DFT results

When tetragonal MnFeNi6 (space group P4/mmm) (ε_biax = +2.4% in the (110) plane) is calculated with DFT-PBE, the average volume per atom is 11.6 Å^3/atom.
When rhombohedral Sc2InAlO6 (space group R3) (ordered R3 structure with 46% unlike-atom pairs) is calculated with MACE-MPA-0+D3(BJ) (machine-learned potential), the ΔHf is -3.09 eV atom⁻¹.
When monoclinic SnGeSb2Te5 (space group Cm) (+2% uniaxial deformation along [001]) is calculated with DFT (r2SCAN), the a is 14.05 Å, the lattice parameter b is 6.176 Å, the unit-cell edge length c is 10.00 Å, the mass density is 5.891 g/cc, the mean nearest-neighbour distance is 2.862 Å and the smallest first-neighbour distance of tellurium is 2.717 Å. In the lab, unstrained SnGeSb2Te5 (trigonal, P-3m1) shows a density of 6.46 g/cm³ (X-ray density).
We ran DFT-PBE on orthorhombic Ni2Ge (space group Pnma) and found that its density of electronic states g(E) within roughly 0.4 eV on either side of the Fermi level is 0.491 states/eV per atom.
When trigonal HgZnSSe (space group P3m1) is calculated with MACE-MPA-0 (machine-learned potential), the ΔHf is -0.43 eV atom⁻¹.
We ran MACE-MPA-0 (machine-learned potential) on rhombohedral Ta2Nb2C3Si (space group R3m) and found that its lowest ω_opt(Γ) (< 0 if imaginary) is 72.44 cm^-1.
We ran DFT-PBE on fluorite-type CoSi2 (space group Fm-3m) (+1% uniaxial strain along [111]) and found that its density of electronic states g(E) within roughly 0.2 eV on either side of the Fermi level is 0.351 states/eV per atom, its average Fermi velocity is 7.346 10⁵ m/s, its E_strained − E_unstrained is 0.963 meV atom⁻¹ and its σ (uniaxial, tension positive) is 2.323 GPa.
When tetragonal SrTiO3 (space group P4mm) is calculated with DFT-PBEsol (remark: without LO-TO splitting), the maximum zone-center phonon frequency (no LO-TO splitting) is 546 cm^-1. Measurements on SrTiO3 (cubic perovskite, Pm-3m) find a highest zone-centre phonon of 544 cm⁻¹ (single crystal, 300 K, infrared ellipsometry).
We ran DFT-PBEsol on cubic SrCaSn2O6 (space group Fm-3m) (P = 7.5 GPa) (remark: doubtful) and found that its hole effective mass (harmonic mean over directions) is 0.964 m₀.
We ran DFT-PBEsol on monoclinic HfZrO4 (space group Pc) and found that its hole effective mass (harmonic mean over directions) is 1.805 m₀.
When monoclinic Ge5SiN8 (space group Pm) (ε_biax = -2.4% in the (001) plane) is calculated with PET-OMat-S (machine-learned potential), the average volume per atom is 12.0 Å^3/atom.
We ran RPBE on tetragonal NbPO5 (space group P4/nmm) (remark: without LO-TO splitting) and found that its maximum zone-center phonon frequency (no LO-TO splitting) is 1118 cm^-1.
We ran DFT (LDA) on an isolated sheet of MoReS4 (uniaxial strain of +1% parallel to the shortest primitive vector) and found that its calculated energy band gap is 0.00 eV.
When tetragonal Mn2Co2N (space group P4/mmm) (+2% biaxial strain parallel to (110), zero out-of-plane strain) is calculated with DFT (r2SCAN), the calculated energy band gap is 0.00 eV.
We ran DFT-PBE on Ga3AlPAs3 (space group Amm2) (+0.8% uniaxial strain along [010]) and found that its a is 4.021 Å, its lattice parameter b is 8.104 Å, its unit-cell edge length c is 11.32 Å, its mass density is 4.429 g/cc, its mean nearest-neighbour distance is 2.441 Å and its smallest first-neighbour distance of aluminum is 2.458 Å.
We ran DFT (LDA) on a sheet of Mn2PAsS6 (remark: doubtful: it includes the strain energy of another functional's geometry) and found that its ΔHf is -0.37 eV atom⁻¹.
When trigonal FePtNi (space group P3m1) (ε_biax = +1% in the (0001) plane) is calculated with EAM (force field), the average volume per atom is 12.3 Å^3/atom.
When hexagonal AlBN2 (space group P-6m2) is calculated with GW (G₀W₀@LDA), the calculated minimum direct energy gap is 3.845 eV.
When orthorhombic Li8Eu2Nd5Ge10 (space group Cmmm) is calculated with PBE+U, the average volume per atom is 21.1 Å^3/atom.
When ScAlN2 (space group P3m1) is calculated with LAK, the calculated minimum direct energy gap is 3.629 eV.
When orthorhombic Mg2SnS4 (space group Pnma) (+2.4% uniaxial deformation along [010]) is calculated with MACE-MPA-0 (machine-learned potential), the E_strained − E_unstrained is 2.493 meV atom⁻¹ and the σ (uniaxial, tension positive) is 1.477 GPa.
We ran DFT-PBEsol on TiNbSi2 (space group Cmmm) (-2.4% biaxial strain in the (001) plane) (remark: without LO-TO splitting) and found that its maximum zone-center phonon frequency (no LO-TO splitting) is 381 cm^-1.
When tetragonal YRu2Si2 (space group I4/mmm) is calculated with SevenNet-0 (machine-learned potential), the average volume per atom is 16.8 Å^3/atom.
We ran SCAN on Zr4CBi4 (space group I4/mmm) and found that its density of electronic states g(E) within roughly 0.2 eV on either side of the Fermi level is 0.816 states/eV per atom.
We ran DFT (r2SCAN) on tetragonal NaBaZrBiO6 (space group P4/nmm) (-1.5% [110] uniaxial strain, lateral dimensions fixed) and found that its electron band mass is 0.38 m₀.
When rhombohedral Cd2SeTe (space group R-3m) (ε_biax = -1.2% in the (0001) plane) is calculated with DFT-PBEsol, the perpendicular strain ε⊥ along the (0001) normal is 1.256 %.
We ran DFT-PBEsol on hexagonal Ga3PAs2 (space group P63mc) (ε_biax = +1.6% in the (10-10) plane) and found that its hole effective mass (harmonic mean over directions) is 0.103 m₀, its E_strained − E_unstrained is 4.992 meV atom⁻¹ and its half-trace of the in-plane stress tensor (compression negative) is 2.422 GPa.
When rhombohedral Li2Mn3TaO8 (space group R-3m) is calculated with PBE+U, the calculated lowest unoccupied minus highest occupied band energy on the Brillouin-zone sampling grid (can exceed the band gap, 0 if smaller than 0.1 eV) is 0.52 eV.
When rhombohedral Al2Te3 (space group R3) (+1.5% shear, axes [1-100] and [0001]) is calculated with DFT-PBE (remark: doubtful), the hole effective mass (harmonic mean over directions) is 0.478 m₀.
We ran DFT-PBE on InGa3N4 (space group Cm) (+0.5% biaxial strain in the (100) plane) and found that its hole effective mass (harmonic mean over directions) is 0.289 m₀, its E_strained − E_unstrained is 0.644 meV atom⁻¹ and its half-trace of the in-plane stress tensor (compression negative) is 1.652 GPa.
When triclinic YTaBr2Cl6 (space group P1) (+1% [001] uniaxial strain, lateral dimensions fixed) is calculated with HSE06@PBE, the calculated minimum direct energy gap is 3.087 eV.
We ran SevenNet-0 (machine-learned potential) on GeSi2 (space group P-3m1) (remark: without LO-TO splitting) and found that its maximum zone-center phonon frequency (no LO-TO splitting) is 393 cm^-1.